DFT results

formula  symmetry  case  functional  remark  result  experiment
AgNa3I3Br  Pm-3m  -  r2SCAN  -  lowest ω_opt(Γ) (< 0 if imaginary) 25.02 1/cm; average high-frequency dielectric constant 3.837; isotropically averaged refractive index n(λ → ∞) 1.959; birefringence n_∥ − n_⊥ relative to the optic axis 0.000  -
Ta5W  Cmmm  -  HSE06  -  V/N 17.7 Å^3/atom  -
Y3O4Br  P4/mmm  -  HSE06  -  calculated energy gap 2.88 eV  -
ZnCdSSe  R3m  -  r2SCAN+SOC  -  heat of formation -0.82 eV/atom  -
LiC2O2  C2/m  +2% (010) biaxial strain, out-of-plane dimension fixed  HSE06  -  lowest ω_opt(Γ) (< 0 if imaginary) 93.43 1/cm  -
Al6N4PAs  P3m1  -  PET-OMAD-S (machine-learned potential)  -  V/N 13.4 Å^3/atom  -
ScAu2Sn  P4/mmm  -  HSE06  -  V/N 19.6 Å^3/atom  -
HfTiN2S  I4mm  -1% biaxial strain in the (001) plane  LDA  -  lowest ω_opt(Γ) (< 0 if imaginary) 54.17 1/cm  -
Ti2Si3  Fdd2  -  PET-OMAD-S (machine-learned potential)  without LO-TO splitting  highest Γ-point phonon frequency 428 1/cm  -
MgNb2Sc  P4/mmm  -  HISS  -  average Fermi velocity 3.801 10⁵ m/s  -
Cd5HgS4Te2  R3  -  r2SCAN  -  direction-averaged hole mass m_h (harmonic mean) 0.271 m₀  -
nickel thioindate  C2/m  -  HSE06  -  maximum atom-resolved spin moment 1.592 μ_B  -
AlSc2La2N5  R3m  -  PET-OMat-S (machine-learned potential)  -  V/N 13.5 Å^3/atom  -
niobium hemicarbide  P-3m1  ε_biax = +2.4% in the (10-10) plane  PBEsol  -  lowest ω_opt(Γ) (< 0 if imaginary) 159.4 1/cm  -
orthorhombic perovskite potassium metaniobate  -  ε_biax = -1.6% in the (010) plane  r2SCAN  -  V/N 12.7 Å^3/atom  unstrained KNbO3 (Amm2): volume 12.94 Å³/atom (diffraction)
Mg2AuAg  Fm-3m  started as Fm-3m  LAK  -  heat of formation -0.34 eV/atom  -
IrCsSe2  P6_3/mmc  -  PBEsol  -  V/N 24.5 Å^3/atom  -
Al2Hg  Fm-3m  -  SOGGA  -  V/N 20.0 Å^3/atom  -
InTlCl2F4  C2/m  -  r2SCAN  doubtful  direction-averaged hole mass m_h (harmonic mean) 1.354 m₀  -
ordered W0.5Mo0.5Pt  Pmmm  -  optB88-vdW  without LO-TO splitting  highest Γ-point phonon frequency 190 1/cm  -
In5YO9  Cm  -  r2SCAN  -  V/N 12.5 Å^3/atom  -
silver(III) fluoride  R-3c  -  PET-OMAD-S (machine-learned potential)  -  Γ-point frequency of the computational cell's topmost phonon branch 542.0 1/cm  -
InCu2Ca  P4/mmm  -  GAM  -  bulk elastic modulus 49 GPa  -
aluminium monoxycarbide  P-4m2  -  PBEsol  without LO-TO splitting  highest Γ-point phonon frequency 803 1/cm  -